Calculated properties

GdCdGa (No. 189)
functional: DFT-r2SCAN
remark: the magnetic order is undecided
largest atomic moment: 7.17 μB
magnetisation: 0.00 T
size of the spin polarisation at Fermi level: 0.00 %
lead of parallel spins over the best other order: -24 meV per magnetic atom

barium digermanate (No. 64)
functional: r²SCANh
formation energy: -2.25 eV per atom

Fe3Pd5 (Cmmm)
functional: DFT-r2SCAN
volume: 14.1 Å³ per atom

Cu<sub>2</sub>CdSnSeS<sub>3</sub> (No. 8)
functional: DFT-r2SCAN
electron-phonon coupling λ with 0.1 holes per atom in r2SCAN: 0.19
logarithmic mean energy of the phonons that couple with 0.1 holes per atom in r2SCAN: 12.4 meV
superconducting temperature by anisotropic theory with 0.1 holes per atom in r2SCAN: 0.0 K
superconducting temperature with 0.1 holes per atom in r2SCAN: 0.0 K

Ba<sub>4</sub>SI<sub>3</sub> (No. 13)
functional: DFT-r2SCAN
bulk modulus: 26 GPa

MgCu<sub>2</sub> (No. 194)
functional: DFT-r2SCAN
density: 5.97 g/cm³
energy above competing phases: -54 meV/atom
cohesive energy: 3.29 eV/atom
states at Fermi level: 0.34 per eV per atom
expt.: MgCu2 (phase not stated): density = 5.8317 g/cm³ (single crystal, 80 K)

Mg<sub>3</sub>Ru<sub>2</sub>O<sub>9</sub> (No. 2)
functional: DFT-HSE06
calculated band gap: 1.71 eV

Ba2IrGa (R3m)
functional: r²SCAN, with independent particles
film's extinction coefficient k at 365 nm: 2.00
film's refractive index n at 365 nm: 1.54

ScTaC (No. 164)
functional: DFT-r2SCAN
density: 8.56 g/cm³
energy above competing phases: 4 meV/atom
cohesive energy: 7.14 eV/atom
states at Fermi level: 0.36 per eV per atom

ferrous aluminate (No. 141)
functional: r²SCAN+U
largest atomic moment: 3.31 μB
magnetisation: 0.00 T
lead of parallel spins over the best other order: -15 meV per magnetic atom

CdC<sub>6</sub>O<sub>2</sub>N<sub>10</sub>H<sub>8</sub> (No. 43)
functional: DFT-HSE06
calculated least direct gap: 5.71 eV
calculated band gap with spin-orbit coupling: 5.67 eV

rock-salt YS (Fm-3m)
functional: DFT-r2SCAN
logarithmic mean energy of the phonons that couple in r2SCAN: 14.6 meV
London penetration depth without defects in r2SCAN: 37 nm
coherence length without defects in r2SCAN: 164 nm
spread of the superconducting gap over the Fermi surface in r2SCAN: 62 %
product of λ and the phonons' mean square energy in r2SCAN: 235 meV²

Sc<sub>4</sub>RhAl<sub>3</sub> (No. 229)
functional: DFT-r2SCAN
magnetic moment: 0.00 μB per atom

TlSnSe<sub>3</sub> (No. 2)
functional: AMSET without the carriers' screening of phonons (r²SCAN's bands fitted to HSE06's, with spin-orbit coupling)
mobility of holes at 900 K by AMSET: 1 cm²/(V s)
peak power factor with holes at 900 K by AMSET: 3.2 μW/(cm K²)
Seebeck coefficient with 10¹⁹ holes per cm³ at 900 K by AMSET: 525 μV/K
peak figure of merit with holes at 900 K for an assumed lattice: 0.25
mobility of holes at 900 K by AMSET along the second-best axis: 1 cm²/(V s)
rate at which polar phonons scatter holes in the pure crystal at 900 K: 742.4 per ps

Li2Cr(CO3)(PO4) (P21)
functional: r²SCAN+U, with HSE06's ε∞
largest coupling of a longitudinal thickness vibration: 0.1 %
largest longitudinal piezoelectric voltage coefficient: 38.1 mV m/N
largest harvesting figure e31,f²/ε: 0.8 GPa
largest coupling of a shear thickness vibration: 1.0 %

Y3S4 (Cmmm)
functional: r²SCAN with the coupling to phonons
Sommerfeld coefficient γ in r2SCAN, with any correction for spin-orbit coupling: 4.78 mJ/(mol K²)

ZrAsTe (Immm)
functional: DFT-r2SCAN
density: 6.74 g/cm³
energy above competing phases: -4 meV/atom
cohesive energy: 4.63 eV/atom
states at Fermi level: 0.12 per eV per atom

Sc<sub>2</sub>TiIr<sub>5</sub>B<sub>2</sub> (No. 127)
functional: r²SCAN+rVV10
density: 13.78 g/cm³
energy above competing phases: -27 meV/atom
cohesive energy: 7.36 eV/atom
states at Fermi level: 0.23 per eV per atom

calcium orthosilicate (No. 227)
functional: DFT-HSE06
calculated least direct gap: 4.42 eV
density: 3.37 g/cm³
energy above competing phases: 254 meV/atom
expt.: Ca2SiO4 (phase not stated): density = 2.97 g/cm³ (293 K, approximate)

fresnoite (Ba<sub>2</sub>TiSi<sub>2</sub>O<sub>8</sub>)
functional: DFT-r2SCAN
volume: 14.7 Å³ per atom
expt.: volume = 14.57 Å³/atom (diffraction)

Ag<sub>2</sub>MgSnTe<sub>4</sub> (No. 121)
functional: MPB, on r²SCAN with the gap of HSE06
shortest wavelength at which a waveguide's dispersion is anomalous: 1754 nm

ScMn2 (Cmcm)
functional: DFT-r2SCAN
largest atomic moment: 3.37 μB
magnetisation: 0.01 T
size of the spin polarisation at Fermi level: 25 %

Li<sub>2</sub>PbHfF<sub>8</sub> (No. 82)
functional: PBE0
electronic permittivity: 2.43
lowest optical vibration at Γ: 67 cm⁻¹
highest vibration at Γ, with the longitudinal shift: 549 cm⁻¹

Bi3ScSe6 (P21/m)
functional: r²SCAN+rVV10
volume: 27.4 Å³ per atom